[vdW-DF-cx] AlHf4N3 (No. 194) (remark: doubtful: it includes the strain energy of another functional's geometry): formation energy = -1.62 eV per atom
[PBEsol] Al2C4Mo3Ti3 (No. 164), under an applied pressure of 4 GPa (remark: doubtful: the average over energy may be far from the value at the Fermi level itself, and can even change the other way): density of states within about 0.4 eV of the Fermi level = 0.432 states/eV per atom
[PBE+U] B3LuMn4O10 (No. 8): volume = 11.1 Å³ per atom
[LAK] LaP2Ru2 (No. 139), (110) plane strained biaxially by +2.4%: density of states within about 0.2 eV of the Fermi level = 0.564 states/eV per atom, energy relative to the unstrained cell = 16.50 meV/atom, mean in-plane stress, positive in tension = 5.837 GPa
[PBEsol+U] CaF4Mn (No. 140), (001) plane strained biaxially by -1.2%: largest spin moment on one atom = 4.731 μB
[PET-OMAD-S (machine-learned potential)] Ag3Bi2Rb3 (No. 187): formation energy = 0.14 eV per atom
[r2SCAN] rock-salt PZr, under an applied pressure of 5 GPa: volume = 17.9 Å³ per atom [measured: PZr (Fm-3m) at ambient pressure: volume = 18.30 Å³/atom (diffraction)]
[PBE] Hf2MoN4Ti (No. 160): formation energy = -1.32 eV per atom
[PBE] S7SeZn8 (No. 6), +1.5% uniaxial strain parallel to [010]: longest distance from S to its first shell of neighbours = 2.382 Å, mean transverse strain = -0.415 %
[PBEsol] Hf3O8Zr (No. 111), -2% uniaxial strain parallel to [001]: lattice constant a = 5.047 Å, lattice constant c = 5.053 Å, density = 9.736 g/cm³, mean distance to the nearest neighbour = 2.056 Å, shortest distance from Hf to its first shell of neighbours = 2.040 Å, longest distance from Hf to its first shell of neighbours = 2.063 Å
[HSE06@PBE] MgO4Zn3 (No. 8), (100) plane strained biaxially by +1.2%: computed smallest direct gap = 3.126 eV [measured: Mg0.25Zn0.75O (alloy, wurtzite, P63mc): band gap = 3.8 eV (film, 300 K, optical absorption)]
[PBEsol] half-Heusler FeSbTa, (001) plane strained biaxially by +1%: static dielectric constant = 36.4
[MACE-MPA-0+D3(BJ) (machine-learned potential)] AgNbS3 (No. 161): lowest optical phonon at the zone centre (negative if imaginary) = -40.33 cm⁻¹
[r2SCAN] NbS (P-6m2): lattice constant a = 3.298 Å, lattice constant c = 3.312 Å, density = 6.653 g/cm³, mean distance to the nearest neighbour = 2.523 Å, shortest distance from Nb to another atom = 2.523 Å [measured: a = 3.32, c = 3.23 Å (WC type, S-poor, in equilibrium with Nb, X-ray powder diffraction)]
[PW91] Co2Cu4PdPt (No. 99): net magnetic moment = 0.48 μB per atom
[PBEsol] InSb (No. 123), under an applied pressure of 0.5 GPa: density of states within about 0.2 eV of the Fermi level = 0.524 states/eV per atom, mean Fermi velocity = 11.01 10⁵ m/s
[PET-OMat-S (machine-learned potential)] ReSSe, free-standing 2D crystal: lowest optical phonon at the zone centre (negative if imaginary) = 159.0 cm⁻¹
[WC] δ-Al3Pd2: density of states within about 0.2 eV of the Fermi level = 0.233 states/eV per atom
[PBEsol] anti-Ruddlesden–Popper As2Ba4O (No. 139), (100) plane strained biaxially by +1.6%: volume = 33.3 Å³ per atom
[PBE] chalcopyrite CuGaTe2: lattice constant a = 6.094 Å, lattice constant c = 12.17 Å, density = 5.708 g/cm³, mean distance to the nearest neighbour = 2.615 Å, shortest distance from Ga to its first shell of neighbours = 2.685 Å, longest distance from Ga to its first shell of neighbours = 2.685 Å [measured: a = 6 Å (chalcopyrite, 300 K), density = 5.99 g/cm³ (chalcopyrite)]
[LDA] Cd5Hg3Te8 (No. 6), (010) plane strained biaxially by +3% (remark: doubtful): energy relative to the unstrained cell = 11.77 meV/atom
[PBEsol] CuO2 (No. 227): density of states within about 0.4 eV of the Fermi level = 1.108 states/eV per atom, largest spin moment on one atom = 0.000 μB
[PBEsol] spinel CdCr2S4: shear modulus (Hill average) = 32.22 GPa, Young's modulus (Hill average) = 86.60 GPa, elastic constant C11 = 121.7 GPa, elastic constant C12 = 77.72 GPa, elastic constant C44 = 41.64 GPa, largest spin moment on one atom = 2.658 μB [measured: ordered moment = 3 μB (normal cubic spinel, single crystal, for Cr, 2 K, SQUID magnetometry)]
[CHGNet 0.3.0 (machine-learned potential)] Cu3Ni (No. 221) (remark: without LO-TO splitting): highest zone-center phonon frequency = 207 cm⁻¹